DFT results

PBEsol gives zinc-blende beryllium selenide (F4̄3m) (5 GPa) an average high-frequency dielectric constant of 6.204, a static refractive index n(0) averaged over directions of 2.491 and an extraordinary minus ordinary refractive index of 0.000. Experimentally, BeSe (F-43m) at ambient pressure has an electronic permittivity of 6.1. revTPSS predicts that RbKZn₂Sb₂ (P3̄m1) has an atomic volume of 31.6 Å^3/atom. SevenNet-l3i5 (machine-learned potential) gives Mg2YAg (F-43m) a Hill shear modulus of 18.65 GPa, a VRH Young's modulus of 49.18 GPa, an elastic constant C11 of 58.44 GPa, an elastic constant C12 of 38.62 GPa, an elastic constant C44 of 28.44 GPa and a Poisson's ratio from the Hill-averaged bulk and shear moduli of 0.319. GW (G0W0 from r²SCAN) predicts that AlB2P2As (I-4m2) (+2% biaxial strain in the (001) plane, other dimensions held) has a calculated energy gap of 1.54 eV. PET-OMAD-S+D3(BJ) (machine-learned potential) gives CsYHgBr₆ (P312) (remark: doubtful: it relaxed to a cell whose proportions differ from the given one's by over 8%) a Hill shear modulus of 3.39 GPa, a VRH Young's modulus of 9.45 GPa, an elastic constant C11 of 31.47 GPa, an elastic constant C12 of 18.95 GPa, an elastic constant C13 of 10.65 GPa and an elastic constant C33 of 12.69 GPa. PBEsol gives NaKTa₂S₄ (P3̄m1) a directionally averaged hole effective mass (harmonic mean) of 0.523 m0, a Hill shear modulus of 54.02 GPa, a VRH Young's modulus of 133.5 GPa, an elastic constant C11 of 170.7 GPa and an elastic constant C12 of 51.47 GPa. HSE06 gives CrVO4-type indium phosphate a calculated Eg^dir of 4.771 eV. PBEsol+DMFT gives ZrTaV2Ge2 (P4mm) a calculated energy gap of 0.00 eV. r2SCAN predicts that Mn2FeAl (P4/mmm) (remark: doubtful: it relaxed to a cell whose proportions differ from the given one's by over 8%) has a DOS near EF (about ±0.2 eV) of 0.476 states/eV per atom, an average vF of 3.120 10⁵ m/s, a degree of spin polarisation around EF of -58.92 %, a Hill shear modulus of 73.57 GPa, a VRH Young's modulus of 185.8 GPa and an elastic constant C11 of 177.0 GPa. PBEsol gives InGaF₆ (R3̄) (remark: doubtful) a directionally averaged hole effective mass (harmonic mean) of 3.413 m0. PET-OMAD-S (machine-learned potential) predicts that InGaPAs (P3m1) (-1.6% isotropic strain within the (101̄0) plane) (remark: without LO-TO splitting) has a highest Γ-point phonon frequency of 359 1/cm. PET-OMAD-S+D3(BJ) (machine-learned potential) gives HfZrTiS₆ (Cm) (+1.2% [010] uniaxial strain) an energy relative to the unstrained structure of 1.115 meV per atom and a stress along the uniaxial loading direction (positive for tension) of 1.535 GPa. r2SCAN gives KCu₃Se₂ (P3̄m1) an E_form of -0.51 eV/atom. PET-OMat-S (machine-learned potential) gives Nb₂RhSi₂ (P4/mbm) an atomic volume of 15.2 Å^3/atom. MACE-MPA-0 (machine-learned potential) gives YbPdLi₄ (F4̄3m) an atomic volume of 18.4 Å^3/atom. LDA predicts that CuSc₂ZrO (P4/mmm) has an E_form of -1.41 eV/atom.